Computed values

According to GGA-PBEsol, TiCrN2 in P-6m2 (at 4 GPa) has a mean atomic volume of 8.5 A^3/atom. According to SevenNet-0 (machine-learned potential), MnZn3 in Pm-3m, no. 221 (remark: not the ground state) has a mean atomic volume of 13.8 A^3/atom. In experiments on MnZn3 (Pm-3m), the volume is 14.38 Å³/atom (diffraction).